Simulation summary

With r2SCAN, we obtain for Sc2BaF8 (C2/m, monoclinic) a volume of 12.3 Å³ per atom. With r2SCAN+rVV10, we obtain for HfK4S4 (P42/nmc, tetragonal) a volume of 30.5 Å³ per atom. Calculations on Ca2K3F7 (I4/mmm, tetragonal) with r2SCAN+rVV10 yield a lowest optical vibration at Γ of -38 cm⁻¹ and a highest vibration at Γ, without the longitudinal shift of 469 cm⁻¹. With r2SCAN+rVV10, we obtain for the (110) surface of LiMgPdGa (F-43m) a work function of 4.07 eV. With r2SCAN+U+rVV10, we obtain for CrLiGeO4 (P4322, tetragonal) a shear modulus of 88 GPa and a Young's modulus of 221 GPa. With the study of adsorption in HSE06+D4 (starting from r2SCAN's structures), we obtain for the (001) orthorhombic barium germanate surface an adsorption energy of OH by HSE06+D4 of 2.09 eV. Calculations on CrCo15Ba16O48 (P-1, triclinic) with r2SCAN+U yield an energy of formation of -2.00 eV per atom. Calculations on MoTi7S24 (Cm, monoclinic) with r2SCAN+rVV10 yield a net moment of 0.00 μB per atom. Calculations on MgAg8As7Se16 (P-1, triclinic) with r2SCANh yield a density of 6.09 g/cm³ and an energy above competing phases of 71 meV/atom. Calculations on NpHBr2 (P63/mmc) with r2SCAN+rVV10 yield a net moment of 0.00 μB per atom. With r2SCAN, we obtain for Bi2BaO5 (Cmcm, orthorhombic) an energy of formation of -1.58 eV per atom. With r2SCAN, we obtain for ZnPdSc (Cmcm, orthorhombic) a net moment of 0.00 μB per atom. Calculations on Ca on La's site in La3YO6 (R-3) with r2SCAN, against HSE06's band edges yield a defect's deepest level, from the nearer band edge of 0.88 eV and a defect's acceptor level, above the valence-band top of 0.88 eV. Calculations on Cd4TeS3 (I-42m, tetragonal) with the study of doping limits (r2SCAN+rVV10, against HSE06's band edges) yield a p-type doping limit above the valence-band top of 0.04 eV, a n-type doping limit below the conduction-band bottom of -0.73 eV and a higher doping limit of 0.04 eV. Calculations on AuNb6Sb (Pm-3, cubic) with r2SCAN yield an energy of formation of -0.19 eV per atom. With r2SCAN+rVV10, we obtain for MoHf4N4 (I4/m, tetragonal) an elongation of the equilibrium shape of 1.01, a flatness of the equilibrium shape of 1, a share of the equilibrium shape on its main form of face of 58 %, a mean surface energy of the equilibrium shape of 2.23 J/m², a formation energy of a 5 nm particle of -1.410 eV per atom and a sphericity of the equilibrium shape of 0.85. With HSE06, we obtain for chalcopyrite BeGeAs2 an energy of formation of -0.25 eV per atom. Calculations on wurtzite lithium chloride with r2SCAN+rVV10 yield an electrons' distance to the next band at their edge of 2.32 eV, a holes' least distance to the next band, among the states near their edge of 0.01 eV, a hole mass in the lightest direction of 1.06 mₑ, a hole mass in the heaviest direction of 4.29 mₑ, a distance from the holes' edge to the other spin's of 0.00 eV and a holes' distance to the next band at their edge of 0.09 eV. With r2SCANh, we obtain for GaLaTe2 (Cmcm, orthorhombic) a density of 5.79 g/cm³ and an energy above competing phases of 42 meV/atom. With r2SCAN+rVV10, we obtain for stannite HgCu2GeTe4 (I-42m, tetragonal) an elongation of the equilibrium shape of 1, a flatness of the equilibrium shape of 1.09, a share of the equilibrium shape on its main form of face of 24 %, a mean surface energy of the equilibrium shape of 0.49 J/m², a formation energy of a 5 nm particle of -0.017 eV per atom and a sphericity of the equilibrium shape of 0.97. With r2SCAN, we obtain for vanadium (Pm-3n, cubic) a volume of 13.5 Å³ per atom. Measurements on V (Im-3m) find a volume of 13.86 Å³/atom (diffraction). With r2SCAN, we obtain for Bi5Pd6Ca3 (Pmmn, orthorhombic) a net moment of 0.00 μB per atom. With r2SCAN, we obtain for W2CuTmO8 (P2/c, monoclinic) an energy of formation of -2.49 eV per atom. Calculations on TiTe5 (Cmcm) with r2SCAN+rVV10 yield an elongation of the equilibrium shape of 1.31, a flatness of the equilibrium shape of 2.24, a share of the equilibrium shape on its main form of face of 44 %, a mean surface energy of the equilibrium shape of 0.27 J/m², a formation energy of a 5 nm particle of -0.330 eV per atom and a sphericity of the equilibrium shape of 0.80. Calculations on the (001) Sn3MgSr3 surface (Pmmn, orthorhombic) with r2SCAN (remark: on the second side of (001), N next to Sr, H to Sn) yield an energy of NH3's fragments side by side in r2SCAN of -0.24 eV. With r2SCAN, we obtain for ZnCdGeS4 (I-4, tetragonal) a density of 4.02 g/cm³, an energy above competing phases of 11 meV/atom and a cohesive energy of 3.26 eV/atom. Calculations on H3O7UV (P21/c, monoclinic) with r2SCAN+rVV10 yield an energy of formation of -2.20 eV per atom. Calculations on the Ta_i defect in triclinic bismuth niobate with the study of a defect (r2SCAN, against HSE06's band edges) yield a defect's formation energy in mid-gap, under the growth that favours it of 1.57 eV and an interstitial's formation energy in mid-gap, from its element of -3.21 eV. Calculations on MnEuSrO4 (I4mm, tetragonal) with r2SCAN yield an energy of formation of -2.86 eV per atom. With r2SCAN+D4, we obtain for Ge8TeSe7 (P-1, triclinic) a density of 5.32 g/cm³ and an energy above competing phases of 27 meV/atom. Calculations on Bi2BaLi2 (P4/nmm, tetragonal) with r2SCAN yield a bulk modulus of 31 GPa. With r2SCAN, we obtain for a dilute Mg solute in MgPt15Si8 (I-4m2) (remark: with the Mg on Si) a heat of solution of the dopant of -1.28 eV, a heat of solution of the dopant at saturation of 0.64 eV, a change of volume by one atom of the dopant of 4.0 Å³ and a binding energy of the dopant with a vacancy of -0.23 eV.